Compound  Space group  Theory  Average volume per atom [A^3/atom]  expt.
Al₃Pt  No. 187  r2SCAN  16  -
platinum  -  r2SCAN  15  volume = 15.09 Å³/atom (diffraction)